Computed values

Experimentally, In0.25Ga0.75As (alloy, F-43m) has a band gap of 1.18 eV (film, strained on GaAs, optical measurement). When Ga₃InAs₄ (space group P4̄m2, tetragonal) (in the InGa₃P₄ lattice) is calculated with RPBE, the computed Eg (direct) is 1.126 eV.
We ran GGA-PBE on Au3CuSn4 (space group P2/m) (-0.8% biaxial strain in the (010) plane) and found that its mean density of states in a window of roughly ±0.2 eV centred on EF is 0.349 states/eV per atom, its E_strained − E_unstrained is 0.862 meV per atom and its average in-plane stress (tensile positive) is -0.707 GPa.
When MgCdSnGeO6 (space group R3) (+1% uniaxial strain along [1-100]) is calculated with r²SCAN, the directionally averaged hole effective mass (harmonic mean) is 1.937 mₑ.
When strontium selenogallate (SrGa₂Se₄) (space group Cccm, orthorhombic) (+2.4% biaxial (010) strain at constant perpendicular cell length) is calculated with HSE06@PBE, the computed Eg (direct) is 2.916 eV.
When AlNi₆Pd (space group P4/mmm, tetragonal) ((001)-plane biaxial strain: -0.8%) is calculated with GGA-PBEsol, the mean density of states in a window of roughly ±0.2 eV centred on EF is 1.290 states/eV per atom, the degree of spin polarisation around EF is -56.89 %, the highest spin magnetic moment among all atomic sites is 0.474 μB, the E_strained − E_unstrained is 1.171 meV per atom and the average in-plane stress (tensile positive) is -1.819 GPa.
We ran EAM (force field) on WMo (space group Amm2) (+1.5% uniaxial strain along [010], other dimensions held) and found that its E_strained − E_unstrained is 5.294 meV per atom and its uniaxial tensile stress (negative in compression) is 7.042 GPa.
We ran SCAN on K2SnCl6 (space group P21/c) and found that its computed E_gap is 3.39 eV.
In the lab, unstrained Fe3TlTe3 (P63/m) shows a = 9.35, c = 4.223 Å (diffraction). When Fe3TlTe3 (space group P63/m) (+0.8% uniaxial strain along [0001]) is calculated with GGA-PBE, the unit cell dimension a is 9.445 Å, the unit-cell edge length c is 4.283 Å, the mass per unit volume is 7.576 g/cm3, the average nearest-neighbor distance ⟨dNN⟩ is 2.709 Å, the shortest bond length from Fe to its first coordination sphere is 2.488 Å and the maximum first-shell bond length around iron is 2.697 Å.
We ran revPBE on RuAl (space group Pm3̄m, cubic) (in the HfRu lattice) and found that its C44 is 51.29 GPa, its Poisson's ratio νH in the Hill approximation is 0.178, its longitudinal sound speed in the polycrystalline material is 4.437 km s⁻¹, its aggregate shear-wave velocity VS is 2.777 km s⁻¹ and its Debye temperature (elastic) is 351.5 K.
When CrVNd₂O₆ (space group P4/mmm, tetragonal) (at a pressure of 8 GPa) is calculated with GGA-PBE, the computed E_gap is 0.00 eV.
We ran GGA-PBEsol on AuAgClBr (space group P3m1, trigonal) and found that its mass per unit volume is 6.541 g/cm3, its average nearest-neighbor distance ⟨dNN⟩ is 2.552 Å, its unit cell dimension a is 4.368 Å, its unit-cell edge length c is 6.457 Å and its average Au-site bond length (4 nearest neighbors) is 2.626 Å.
We ran GGA-PBEsol on Ta₂Zr (space group I4/mmm, tetragonal) (uniaxial strain ∥ [001]: +3%) and found that its minimum optical phonon frequency ω_min at the Γ point (imaginary modes negative) is 136.0 1/cm.
When Ge9Si7 (space group Pm) (-2.4% biaxial strain in the (100) plane) is calculated with Tersoff (force field), the E_strained − E_unstrained is 14.75 meV per atom and the average in-plane stress (tensile positive) is -4.730 GPa.
We ran GGA-PBE on Pb2RuO4 (space group I4/mmm) and found that its volume per atom is 14.3 A^3/atom.
We ran r²SCAN on TiGeSi (space group F222) (+3% uniaxial strain along [100]) and found that its computed E_gap is 0.00 eV.
We ran GGA-PBEsol on Al₈Cu₂NiTi (space group P422, tetragonal) ((110)-plane biaxial strain: +1.2%) and found that its volume per atom is 15.3 A^3/atom.
When ZrHfPb₂O₆ (space group P4/mmm, tetragonal) (at a pressure of 4 GPa) is calculated with MACE-MPA-0 (machine-learned potential) (remark: without LO-TO splitting), the top zone-centre optical mode is 769 1/cm.
When SnTeO4 (space group Cmmm) is calculated with rSCAN, the directionally averaged hole effective mass (harmonic mean) is 0.627 mₑ.
We ran GGA-PBEsol on TiPt3Si3Ge (space group Pm) (-2% uniaxial strain along [010]) and found that its volume per atom is 15.3 A^3/atom.
We ran MACE-MPA-0 (machine-learned potential) on AuAg2PdIn (space group R3m) (-3.6% biaxial strain in the (0001) plane) and found that its volume per atom is 17.9 A^3/atom.
When CoRu3Si4 (space group Pm) is calculated with CHGNet 0.3.0 (machine-learned potential), the volume per atom is 13.1 A^3/atom.
We ran GGA-PBEsol on Pb₂SeTe (space group R3̄m, rhombohedral) and found that its Hill shear modulus is 28.42 GPa, its aggregate Young's modulus Y (VRH) is 71.46 GPa, its C11 is 85.66 GPa, its C12 is 23.84 GPa and its C13 is 38.20 GPa.
We ran PET-OMat-S (machine-learned potential) on zinc sulfide (ZnS) (space group P3m1, trigonal) ((0001)-plane biaxial strain: +1.2%) and found that its E_strained − E_unstrained is 2.633 meV per atom and its average in-plane stress (tensile positive) is 1.717 GPa.
We ran PET-OMat-S (machine-learned potential) on NiCo₂Cu (space group P6̄m2, hexagonal) and found that its C44 is 58.94 GPa, its Poisson's ratio νH in the Hill approximation is 0.322, its longitudinal sound speed in the polycrystalline material is 5.641 km s⁻¹, its aggregate shear-wave velocity VS is 2.889 km s⁻¹ and its Debye temperature (elastic) is 432.2 K.